Simulation summary

Within DFT-r2SCAN, rock-salt ScN (space group Fm-3m) (-2.4% biaxial strain in the (001) plane) is found to have a density of 4.457 g/cm³, a mean nearest-neighbour distance of 2.195 Å, a shortest N–X distance (X in the first shell) of 2.195 Å, a distance from N to its farthest first-shell neighbor of 2.279 Å and a strain perpendicular to the (001) plane of 1.348 %. In the lab, unstrained ScN (cubic, Fm-3m) shows a density of 4.21 g/cm³ (theoretical (fully dense) density).
Within DFT-PBEsol, antiperovskite Ca3GeN is found to have a density of 3.181 g/cm³, a mean nearest-neighbour distance of 2.578 Å, a lattice parameter a of 4.762 Å and a mean distance between the germanium site and the 12 closest atoms of 3.367 Å. When it is measured, a = 4.757 Å (powder X-ray diffraction).
tetragonal S4SrW (space group No. 88) was studied in DFT-PBEsol, where its density equals 4.363 g/cm³, its mean nearest-neighbour distance equals 2.337 Å, its lattice parameter a equals 6.271 Å, its c-axis length equals 15.47 Å and its first-shell ⟨d⟩ at the S site equals 2.195 Å.
Within DFT-PBEsol, cubic ordered Mg0.25Zn0.75O (space group No. 221) is found to have a density of 6.135 g/cm³, a mean nearest-neighbour distance of 2.127 Å, a lattice parameter a of 4.254 Å, an average distance from Mg to its 6 nearest neighbors of 2.127 Å and an average distance from Zn to its 6 nearest neighbors of 2.127 Å.
trigonal OSn2 (space group No. 164) was studied in DFT-PBEsol, where its density equals 7.441 g/cm³, its mean nearest-neighbour distance equals 2.478 Å, its lattice parameter a equals 3.208 Å, its c-axis length equals 6.347 Å and its mean distance between the tin site and the 3 closest atoms equals 2.478 Å.
Within DFT-PBEsol, cubic C4Nb3Ti (space group No. 221) is found to have a density of 7.236 g/cm³, a mean nearest-neighbour distance of 2.207 Å, a lattice parameter a of 4.413 Å, an average distance from Ti to its 6 nearest neighbors of 2.207 Å and an average distance from Nb to its 6 nearest neighbors of 2.207 Å.
CsCl-type ScZn was studied in DFT-PBEsol, where its density equals 5.085 g/cm³, its mean nearest-neighbour distance equals 2.860 Å, its lattice parameter a equals 3.303 Å and its mean distance between the scandium site and the 8 closest atoms equals 2.860 Å. Experimentally, it has a = 3.35 Å (CsCl type, 298 K).
Ni3O2 (space group R-3m) was studied in DFT-PBEsol, where its density equals 6.402 g/cm³, its mean nearest-neighbour distance equals 1.768 Å, its lattice parameter a equals 5.733 Å, its c-axis length equals 5.688 Å and its mean distance between the oxygen site and the 6 closest atoms equals 2.313 Å.
Within DFT-PBEsol, AsGa (+1.5% biaxial strain in the (001) plane) is found to have a density of 5.206 g/cm³, a mean nearest-neighbour distance of 2.466 Å, a shortest As–X distance (X in the first shell) of 2.466 Å, a distance from As to its farthest first-shell neighbor of 2.466 Å and a strain perpendicular to the (001) plane of -1.420 %. Experimentally, unstrained AsGa (cubic, F-43m) has a density of 5307 kg/m³, or 5.307 g/cm³ (single crystal).
2H-AgInO2 (space group P63/mmc) was studied in DFT-PBEsol, where its density equals 7.213 g/cm³, its mean nearest-neighbour distance equals 2.090 Å, its lattice parameter a equals 3.286 Å, its c-axis length equals 12.54 Å and its mean distance between the indium site and the 6 closest atoms equals 2.181 Å.
Within DFT-PBEsol, In (space group I4/mmm) (+2.4% uniaxial strain along [100]) is found to have a density of 7.435 g/cm³. In experiments on unstrained In (face-centred tetragonal, I4/mmm), the density is 7.29 g/cm³ (293 K, X-ray diffraction).
vacancy-ordered double perovskite Br6PdRb2 was studied in DFT-r2SCAN, where its density equals 4.374 g/cm³, its mean nearest-neighbour distance equals 2.761 Å, its lattice parameter a equals 10.47 Å and its mean distance between the palladium site and the 6 closest atoms equals 2.491 Å. In the lab, it shows a = 10.38 Å.
trigonal AsGa3N2 (space group No. 156) was studied in DFT-PBEsol, where its density equals 5.895 g/cm³, its mean nearest-neighbour distance equals 2.028 Å, its lattice parameter a equals 3.413 Å, its c-axis length equals 8.717 Å and its first-shell ⟨d⟩ at the Ga site equals 2.023 Å.
Within DFT-r2SCAN, hexagonal LaTe (space group No. 194) is found to have a density of 6.325 g/cm³, a mean nearest-neighbour distance of 3.277 Å, a lattice parameter a of 4.488 Å, a c-axis length of 8.022 Å and a mean distance between the tellurium site and the 6 closest atoms of 3.277 Å. In experiments on LaTe (cubic, Fm-3m), the density is 6.68 g/cm³ (theoretical density).
A15 SnV3 (space group No. 223) was studied in DFT-PBEsol, where its density equals 7.659 g/cm³, its mean nearest-neighbour distance equals 2.523 Å, its lattice parameter a equals 4.901 Å and its mean distance between the tin site and the 12 closest atoms equals 2.740 Å. Experimentally, it has a = 4.96 Å (X-ray diffraction).
hexagonal AgAl3 (space group No. 194) was studied in DFT-r2SCAN, where its density equals 4.368 g/cm³, its mean nearest-neighbour distance equals 2.641 Å, its lattice parameter a equals 4.504 Å, its c-axis length equals 8.171 Å and its mean distance between the silver site and the 11 closest atoms equals 2.809 Å.
Within DFT-PBEsol, antiperovskite Ti3InC (space group Pm-3m) is found to have a density of 6.062 g/cm³, a mean nearest-neighbour distance of 2.274 Å, a lattice parameter a of 4.200 Å and a mean distance between the indium site and the 12 closest atoms of 2.970 Å. Experiment gives Ti3InC (Pm-3m) a = 4.207 Å (perovskite, carbon content approximate).
cubic CrV3 (space group No. 225) was studied in DFT-PBEsol, where its density equals 6.860 g/cm³, its mean nearest-neighbour distance equals 2.525 Å, its lattice parameter a equals 5.832 Å, its average distance from V to its 8 nearest neighbors equals 2.525 Å and its average distance from Cr to its 8 nearest neighbors equals 2.525 Å.
Within DFT-PBEsol, orthorhombic Cu2O3Si (space group No. 36) is found to have a density of 4.772 g/cm³, a mean nearest-neighbour distance of 1.711 Å, a lattice parameter a of 10.87 Å, a b of 5.184 Å, a c-axis length of 5.021 Å and a mean distance between the copper site and the 4 closest atoms of 2.242 Å.
Within DFT-PBEsol, HgMgSe2 (space group R3m) is found to have a density of 5.771 g/cm³, a mean nearest-neighbour distance of 2.598 Å, a lattice parameter a of 4.293 Å, a c-axis length of 20.71 Å and a mean distance between the magnesium site and the 4 closest atoms of 2.583 Å.
tetragonal MoTaTi (space group No. 107) was studied in DFT-PBEsol, where its density equals 11.04 g/cm³, its mean nearest-neighbour distance equals 2.711 Å, its lattice parameter a equals 3.197 Å, its c-axis length equals 9.564 Å and its mean distance between the titanium site and the 14 closest atoms equals 2.961 Å.
Within DFT-PBEsol, Pt (-1.2% biaxial strain in the (001) plane) is found to have a density of 21.72 g/cm³, a mean nearest-neighbour distance of 2.737 Å, a shortest Pt–X distance (X in the first shell) of 2.737 Å, a distance from Pt to its farthest first-shell neighbor of 2.777 Å and a strain perpendicular to the (001) plane of 1.630 %. As measured, unstrained Pt (cubic, Fm-3m) has a density of 21.45 g/cm³ (293 K).
hexagonal AuRbTe (space group No. 194) was studied in DFT-PBEsol, where its density equals 6.894 g/cm³, its mean nearest-neighbour distance equals 3.053 Å, its lattice parameter a equals 4.685 Å, its c-axis length equals 10.39 Å and its mean distance between the rubidium site and the 12 closest atoms equals 3.750 Å. Experiment gives it a = 4.681, c = 10.375 Å (diffraction).
cubic BeTe (space group No. 216) (+1.2% biaxial strain in the (110) plane) was studied in DFT-PBEsol, where its density equals 5.048 g/cm³, its mean nearest-neighbour distance equals 2.437 Å, its shortest Te–X distance (X in the first shell) equals 2.437 Å, its distance from Te to its farthest first-shell neighbor equals 2.451 Å and its strain perpendicular to the (110) plane equals -0.573 %. Measurements on unstrained BeTe (F-43m) find a density of 5.09 g/cm³.